Calculations on orthorhombic BaIn₂ (Imma, no. 74) (+1.5% biaxial strain in the (001) plane) with r2SCAN yield a density of states within about 0.2 eV of the Fermi level of 0.190 states/eV per atom, an energy relative to the unstrained cell of 2.821 meV/atom and a mean in-plane stress, positive in tension of 0.894 GPa.
With HSE06, we obtain for Cu3Au-type Pt₃Sn a density of states within about 0.2 eV of the Fermi level of 0.219 states/eV per atom and a mean Fermi velocity of 3.881 10⁵ m/s.
With HSE06, we obtain for tetragonal La₂AuCu (P4/mmm, no. 123) a density of states within about 0.2 eV of the Fermi level of 0.577 states/eV per atom, a mean Fermi velocity of 6.431 10⁵ m/s, a shear modulus (Hill average) of 23.86 GPa, a Young's modulus (Hill average) of 62.98 GPa, an elastic constant C11 of 96.61 GPa and an elastic constant C12 of 39.80 GPa.
With HSE06, we obtain for hexagonal Ag₂Cu (P6₃/mmc, no. 194) (on the lattice of Pt2Cu) a density of states within about 0.2 eV of the Fermi level of 0.214 states/eV per atom.
Calculations on tetragonal CaPtZn₂ (P4/mmm, no. 123) with BLYP yield a density of states within about 0.2 eV of the Fermi level of 0.395 states/eV per atom, a Drude plasma energy (mean over directions) of 6.360 eV, a Drude plasma energy (in the basal plane) of 6.436 eV, a Drude plasma energy (along c) of 6.206 eV, a resistivity times mean free path, ρλ (mean over directions) of 11.12 10⁻¹⁶ Ω m² and a resistivity times mean free path, ρλ (in the basal plane) of 11.23 10⁻¹⁶ Ω m².
Calculations on trigonal Ga₂PSb (P3m1, no. 156) (+1% uniaxial strain along [1-100]) with r2SCAN yield a density of states within about 0.2 eV of the Fermi level of 0.025 states/eV per atom, an energy relative to the unstrained cell of 0.814 meV/atom and a uniaxial stress, positive in tension of 1.063 GPa.
With vdW-DF3-opt1, we obtain for hexagonal Ti₄AlSiC₂ (P6̄m2, no. 187) a density of states within about 0.2 eV of the Fermi level of 0.400 states/eV per atom.
With WC, we obtain for orthorhombic WPt₂ (Cmcm, no. 63) a density of states within about 0.2 eV of the Fermi level of 0.431 states/eV per atom.
Calculations on NbAu2 (I4/mmm) with BLYP yield a density of states within about 0.2 eV of the Fermi level of 0.719 states/eV per atom and a mean Fermi velocity of 5.992 10⁵ m/s.
With HSE06, we obtain for IrC (P63/mmc) (on the lattice of IrB) a density of states within about 0.2 eV of the Fermi level of 0.613 states/eV per atom.
With HSE06, we obtain for cubic BaMg₄La (F4̄3m, no. 216) a density of states within about 0.2 eV of the Fermi level of 0.724 states/eV per atom, a shear modulus (Hill average) of 16.53 GPa, a Young's modulus (Hill average) of 41.63 GPa, an elastic constant C11 of 48.14 GPa, an elastic constant C12 of 19.12 GPa and an elastic constant C44 of 18.04 GPa.
With HSE06, we obtain for hexagonal V₄In₃ (P6/mmm, no. 191) (remark: not the ground state; doubtful) a density of states within about 0.2 eV of the Fermi level of 0.690 states/eV per atom.
Calculations on tetragonal TiCu₃ (I4/mmm, no. 139) (on the lattice of TiAl3) with r²SCAN-L yield a density of states within about 0.2 eV of the Fermi level of 0.815 states/eV per atom, a mean Fermi velocity of 2.667 10⁵ m/s, a spin polarisation near the Fermi level of 30.54 % and a largest spin moment on one atom of 0.578 μB.
With r2SCAN, we obtain for tetragonal Mg₃RhCd₂ (P4/mmm, no. 123) a density of states within about 0.2 eV of the Fermi level of 0.298 states/eV per atom.
With r2SCAN, we obtain for KNiF2Cl2 (P4/mmm) (on the lattice of KTiF2Cl2) a density of states within about 0.2 eV of the Fermi level of 0.238 states/eV per atom.
With r2SCAN, we obtain for trigonal Mg₂ZrN₂ (P3̄m1, no. 164) (-1% uniaxial strain along [0001]) a density of states within about 0.2 eV of the Fermi level of 0.227 states/eV per atom, an energy relative to the unstrained cell of 0.990 meV/atom and a uniaxial stress, positive in tension of -2.313 GPa.
Calculations on orthorhombic TaCuAl (Imma, no. 74) with LAK yield a density of states within about 0.2 eV of the Fermi level of 0.476 states/eV per atom.
Calculations on orthorhombic YRhIn₂ (Cmcm, no. 63) with LDA (remark: doubtful) yield a density of states within about 0.2 eV of the Fermi level of 0.543 states/eV per atom.
Calculations on Nb7Cu (P4/mmm) with r²SCAN+SOC (remark: doubtful: the average over energy may be far from the value at the Fermi level itself, and can even change the other way) yield a density of states within about 0.2 eV of the Fermi level of 0.968 states/eV per atom.
Calculations on cubic YZrLi₂ (Fm3̄m, no. 225) (on the lattice of YZrZn2) with rev-vdW-DF2 yield a density of states within about 0.2 eV of the Fermi level of 1.338 states/eV per atom.
When unstrained TaCo2Al (Fm-3m) is measured, the ordered moment is 0.75 μB (for Co). Calculations on TaCo2Al (Fm-3m) (-0.75% biaxial strain in the (001) plane) with TASK yield a density of states within about 0.2 eV of the Fermi level of 0.192 states/eV per atom, a mean Fermi velocity of 5.159 10⁵ m/s, a spin polarisation near the Fermi level of 99.77 % and a largest spin moment on one atom of 1.243 μB.
With LDA, we obtain for trigonal Ga₄NP₂Sb (P3m1, no. 156) a density of states within about 0.2 eV of the Fermi level of 0.121 states/eV per atom.
Calculations on orthorhombic TiW₂C₂ (Immm, no. 71) with GAM yield a density of states within about 0.2 eV of the Fermi level of 0.405 states/eV per atom, a Drude plasma energy (mean over directions) of 4.811 eV and a resistivity times mean free path, ρλ (mean over directions) of 11.28 10⁻¹⁶ Ω m².
With PBEsol, we obtain for rhombohedral InBP₂ (R3m, no. 160) (+2.4% uniaxial strain along [1-100], other dimensions held) a density of states within about 0.2 eV of the Fermi level of 0.075 states/eV per atom, an energy relative to the unstrained cell of 3.497 meV/atom and a uniaxial stress, positive in tension of 2.667 GPa.